First-principles data

Crystal; Space group; Method; Mean atomic volume [Å3/atom]; expt.
magnesium cyanamide (MgCN2); R-3m; r2SCAN meta-GGA; 11; -
SrPb3; Pm-3m; SevenNet-0 (machine-learned potential); 32; SrPb3 (P4/mmm): volume = 30.84 Å³/atom (diffraction)